DFT-r2SCAN gives tetragonal chromium manganese silicide (CrMn₄Si₂) in No. 129 a density of 6.05 g/cm³, an energy above competing phases of 69 meV/atom, a cohesive energy of 3.91 eV/atom and a states at Fermi level of 0.51 per eV per atom.

r²SCAN+U gives rhombohedral cesium vanadium fluoride (CsVF₃) in No. 166 a mean surface energy of the equilibrium shape of 0.41 J/m², a share of the equilibrium shape on its main form of face of 69 %, a flatness of the equilibrium shape of 1, an elongation of the equilibrium shape of 2, a sphericity of the equilibrium shape of 0.85 and a formation energy of a 5 nm particle of -2.979 eV per atom.

r²SCAN0 gives rhombohedral PbPd₇BrF₁₅ in No. 146 a volume of 14 Å³ per atom.

r²SCAN+rVV10 predicts that rhombohedral ordered Cd₀.₈Zn₀.₂Te in No. 160 has a density of 5.75 g/cm³, an energy above competing phases of 14 meV/atom and a cohesive energy of 2.46 eV/atom.

HSE06 with spin-orbit coupling where it matters, over all directions predicts that monoclinic La₂Ti₂SiO₉ in No. 12 has a mean electron mass of 2.30 electron masses.

r²SCAN+rVV10 gives monoclinic Pa₂GeO₆ in No. 9 a shear modulus of 48 GPa and a Young's modulus of 121 GPa.

DFT-r2SCAN predicts that Mn3Ni2Si in Fd-3m (remark: the magnetic order is undecided) has a net moment of 0.7 μB per atom.

the study of adsorption in BEEF-vdW (on RPBE's structures) predicts that the (001) facet of orthorhombic hafnium aluminum germanide (Hf₄Al₃Ge₅) in No. 25 (slab: large) has a spread of the adsorption energy of H over BEEF-vdW's ensemble of 0.07 eV, a spread of the adsorption energy of S over BEEF-vdW's ensemble of 0.15 eV and a spread of the adsorption energy of H less that of S over BEEF-vdW's ensemble of 0.18 eV.

DFT-r2SCAN predicts that MgCu2-type SrAl₂ has a bulk modulus of 52 GPa.

When BaHgS2 (Pmc21) is measured, the density is 5.92 g/cm³ (measured density). r²SCAN+rVV10 predicts that orthorhombic barium mercury sulfide (BaHgS₂) in No. 26 has a density of 6.01 g/cm³, an energy above competing phases of -24 meV/atom and a cohesive energy of 3.68 eV/atom.

DFT-HSE06 gives orthorhombic IrSiTe in No. 61 a theoretical band gap of 1.0 eV.

r²SCAN+U predicts that monoclinic lithium copper oxide (LiCuO₂) in No. 11 has a net moment of 0.0 μB per atom.

HSE06, as a correction to r²SCAN gives the (010) surface of Sr3ONF in Imm2 an electron affinity by HSE06 of 0.10 eV and an ionisation energy by HSE06 at the most stable face of 2.60 eV.

r²SCANh gives triclinic Mg₁₆Sb₈N₂₃Cl in No. 1 a volume of 14 Å³ per atom.

As measured, ThGeO4 (I41/amd) has a refractive index of 1.954 (at 589 nm, along c, polarizing microscope). HSE06, of the electrons alone, at long wavelengths predicts that tetragonal ThGeO₄ in No. 88 has a birefringence of 0.005 and a refractive index of 1.978.

r²SCAN+U+rVV10 gives tetragonal manganese platinum iodide (MnPtI₄) in No. 132 (remark: the magnetic order is undecided) a largest atomic moment of 4.49 μB, a magnetisation of 0.00 T and a lead of parallel spins over the best other order of 0.0 meV per magnetic atom.

HSE06 with independent particles, at 1550 nm gives BiCu2SbS4 in Pmn21 (wavelength: 1550) a refractive index at 1550 nm, if that lies below the direct gap, on HSE06's bands of 3.25 and a birefringence at 1550 nm, if that lies below the direct gap, on HSE06's bands of 0.089.

RPBE gives the (001) facet of tetragonal titanium tantalum nickel telluride (Ti₂Ta₃Ni₁₃Te₂) in No. 115 (remark: on (001), nearest to Ti) a barrier to splitting gaseous H2 in RPBE of 2.04 eV and a transition-state energy for splitting H2 in RPBE of 2.04 eV.

DFT-r2SCAN predicts that orthorhombic vanadium oxide (VO₂) in No. 61 has a largest atomic moment of 0.81 μB, a magnetisation of 0.38 T and a lead of parallel spins over the best other order of 24.7 meV per magnetic atom.

r²SCAN+rVV10 gives CaScSb in P4/nmm a volume of 27 Å³ per atom.

r²SCAN+rVV10 gives the (112̄3) facet of rhombohedral HfGeSe₃ in No. 148 a surface energy of 0.4 J/m².

the study of adsorption in HSE06+D4 (starting from r²SCAN's structures) predicts that the (013) facet of orthorhombic MgAg₆Al₂ intermetallic in No. 71 has an adsorption energy of O by HSE06+D4 of -0.87 eV.

DFT-r2SCAN predicts that cubic manganese bismuth sulfide (Mn₃Bi₂S₂) in No. 199 has a theoretical band gap of 0.0 eV.

r²SCAN+rVV10 gives tetragonal ordered Sn₀.₁Si₀.₉ in No. 82 a bulk modulus of 91 GPa.

DFT-r2SCAN predicts that the (110) facet of tetragonal Fe₅Co₄ intermetallic in No. 139 has a surface energy of 2.7 J/m².

DFT-r2SCAN gives Ir2Pt in P-3m1 a density of 22.03 g/cm³, an energy above competing phases of 19 meV/atom, a cohesive energy of 6.59 eV/atom and a states at Fermi level of 1.13 per eV per atom.

r²SCAN+rVV10 gives cubic RbSbO₃ in No. 201 a hole self-trapping energy of 1.05 eV and a depth of the self-trapped hole's level of 2.13 eV.

r²SCAN+U predicts that the (100) facet of cubic copper manganese tantalum oxide (Cu₃Mn₂Ta₂O₁₂) in No. 201 (remark: may be polar) has a surface energy of 1.4 J/m².

r²SCANh predicts that monoclinic Sr₅Cu₁₂HgSi₆Se₂₄ in No. 5 has a net moment of 0.0 μB per atom.

DFT-r2SCAN predicts that KSrSc6Au8Ge8 in P3m1 has a volume of 21 Å³ per atom.

DFT-r2SCAN predicts that LiMg4RhF12 in Cmm2 has a net moment of 0.0 μB per atom.

DFT-r2SCAN gives monoclinic LiCu₃AlSbO₆ in No. 5 a net moment of 0.0 μB per atom.